First-principles data

r2SCANh gives ilmenite O₃SnTi a calculated band gap Eg of 1.91 eV. Experiment gives it a band gap of 1.82 eV (powder, diffuse reflectance).

PW91 gives AuCuZn₂ in Fm-3m (on the lattice of AuAgZn2) a calculated band gap Eg of 0.00 eV.

HSEsol predicts that InY2AlN4 in P3m1 (P3m1 order with 10% unlike pairs) has a calculated band gap Eg of 1.96 eV.

PBE+D3(BJ) gives WMo3S3Se5 in P3m1 (+2.4% biaxial strain in the (0001) plane, other dimensions held) a calculated band gap Eg of 0.35 eV.

LDA gives α-quartz SiO2 in P3221 (-3.6% uniaxial strain along [0001]) a calculated band gap Eg of 5.52 eV. When unstrained SiO2 (quartz, P3121) is measured, the band gap is 9.0 eV (approximate).

HSE03 predicts that O₈VZr₃ in Pm-3m has a calculated band gap Eg of 0.00 eV.

PBE0@PBE predicts that CdO₈W₂Zn in P2 (+2.4% uniaxial strain along [100], other dimensions held) has a calculated band gap Eg of 5.44 eV.

PBEsol predicts that half-Heusler MnPdSb (no spin) has a calculated band gap Eg of 0.00 eV.

HSE06@PBE gives NbO₅Ta in Cmcm a calculated band gap Eg of 3.15 eV.

B3LYP gives GeSi₃ in P-4m2 (-3% biaxial strain in the (100) plane) a calculated band gap Eg of 1.33 eV.

HSE06 gives Mo₂SSe₃ in Imm2 a calculated band gap Eg of 1.23 eV.

HSE06@PBE predicts that Al₃As₄Ga in Cm (+3% shear strain between [001] and [010]) has a calculated band gap Eg of 1.66 eV. As measured, unstrained Ga0.25Al0.75As (alloy, F-43m) has a band gap of 2.0 eV (300 K, indirect, Schottky barrier photoresponse).

HSE06 gives S₃SeVW in P3m1 a calculated band gap Eg of 0.00 eV.

PBE0@PBE gives Cs₂S₃ in Cmc2₁ a calculated band gap Eg of 3.15 eV.

r2SCAN gives Bi₃Cu₃Sn₂ in P4mm (on the lattice of Cu3In3Sn2) a calculated band gap Eg of 0.00 eV.

GW (G₀W₀@PBEsol) predicts that Mo₃S₈W in Pmm2 has a calculated band gap Eg of 1.33 eV.